HSE06 predicts that PtGeIr2S4 (Cc) has a theoretical E_gap of 0.81 eV.
r2SCANh gives scandium tungsten oxide (Sc2WO6) (P2_1/c) a theoretical E_gap of 4.28 eV.
TASK gives BeAu2SiS4 (I222) a theoretical E_gap of 1.66 eV.
r2SCAN predicts that intermetallic BaAg8 (Cmcm) has a theoretical E_gap of 0.00 eV.
In experiments on WO3 (monoclinic, P21/c), the band gap is 2.61 eV (powder, UV-vis diffuse reflectance). HSE06 predicts that tungstia (WO3) (Pbcm) has a theoretical E_gap of 2.70 eV.
r2SCAN gives calcium tantalum niobium oxide (CaTaNbO6) (Pna2_1) a theoretical E_gap of 3.81 eV.
HSE06 gives thallium lanthanum tungsten oxide (TlLaW2O8) (C2/c) a theoretical E_gap of 4.61 eV.
r2SCAN predicts that intermetallic BaPd (Pm-3m) has a theoretical E_gap of 0.00 eV.
r2SCAN predicts that bismuth tin telluride (BiSnTe) (P-3m1) has a theoretical E_gap of 0.00 eV.
DD-r2SCANH with spin-orbit coupling gives Na6BaSn2O6 (R-3) a theoretical E_gap of 3.61 eV.
TASK gives Ga3AlTeSe3 (P3m1) a theoretical E_gap of 1.54 eV.
HSE06 predicts that bismuth indium telluride (Bi2In2Te5) (P-3m1) has a theoretical E_gap of 0.61 eV.